Computed values

Formula; Symmetry; System; Theory; Remark; Result; lab value
Ca2N; #166; -; LDA (VWN); -; calculated band gap 0.00 eV; -
ordered Cd0.2Zn0.8Se; #160; -; r2SCAN+rVV10; -; calculated band gap 1.40 eV; Cd0.2Zn0.8Se (alloy, zincblende, F-43m): band gap = 2.37 eV (film, 300 K, spectroscopic ellipsometry)
Ni2NBr; #156; -; r2SCAN+rVV10; -; density of states within about 0.2 eV of the Fermi level 0.931 states/eV per atom; -
ZrO2; #29; -; r²SCAN; -; calculated smallest direct gap 4.498 eV; ZrO2 (monoclinic, P21/c): smallest direct gap = 5.3 eV (electron energy loss spectroscopy)
tetragonal Ta5Si3; -; +1% biaxial strain in the (110) plane; r²SCAN; -; "lattice constant a 6.541 Å; lattice constant c 11.99 Å; density 12.81 g/cm³; mean distance to the nearest neighbour 2.565 Å; shortest distance from Ta to its first shell of neighbours 2.555 Å; longest distance from Ta to its first shell of neighbours 3.230 Å"; unstrained Ta5Si3 (I4/mcm): a = 6.516, c = 11.873 Å (experimental value quoted from Jiang and Junru 1988), density = 13.06 g/cm³ (given as specific gravity)
Mo4S3Te5; Cm; -; optB88-vdW; -; hole mass (harmonic mean over directions) 1.853 m_e; -
RuTiBa2O6; #123; at 6 GPa; CHGNet 0.3.0 (machine-learned potential); -; volume 12.8 Å³/atom; -
Nb2TaP3; #164; -; MACE-MPA-0 (machine-learned potential); -; "elastic constant C44 144.4 GPa; Poisson's ratio (Hill average) 0.278; longitudinal speed of sound in a polycrystal 5.631 km/s; transverse speed of sound in a polycrystal 3.121 km/s; elastic Debye temperature 418.9 K"; -
hexagonal GaS; -; -2.25% biaxial strain in the (0001) plane, other dimensions held; PBE+D3(BJ); -; "energy relative to the unstrained cell 10.72 meV/atom; mean in-plane stress, positive in tension -3.499 GPa"; -
ilmenite SnZnO3; -; +1.5% biaxial strain in the (0001) plane, other dimensions held; rigid-ion Morse (force field); without LO-TO splitting; top optical phonon 732 cm-1; -
ordered Ga0.6Al0.4N; #160; -0.75% biaxial strain in the (0001) plane; GGA-PBEsol; -; mean electron mass 0.22 m_e; -
NiAs-type MgTe; P63/mmc; -2% biaxial strain in the (10-10) plane; BLYP; -; "hole mass (harmonic mean over directions) 0.271 m_e; energy relative to the unstrained cell 5.314 meV/atom; mean in-plane stress, positive in tension -1.650 GPa"; -
MgNaAs; #129; -2.4% biaxial strain in the (001) plane; SevenNet-0+D3(BJ) (machine-learned potential); -; "energy relative to the unstrained cell 5.027 meV/atom; mean in-plane stress, positive in tension -1.643 GPa"; -
VHf4CN4; #160; -; r²SCAN; -; calculated band gap 0.00 eV; -
Sn2Ge5Si5; #156; -; GGA-PBE; -; "lattice constant a 4.091 Å; lattice constant c 20.10 Å; density 4.223 g/cm³; mean distance to the nearest neighbour 2.468 Å"; -
HfO2; #137; -; GW (G₀W₀@PBE); -; calculated smallest direct gap 6.253 eV; HfO2 (phase not stated): smallest direct gap = 5.9 eV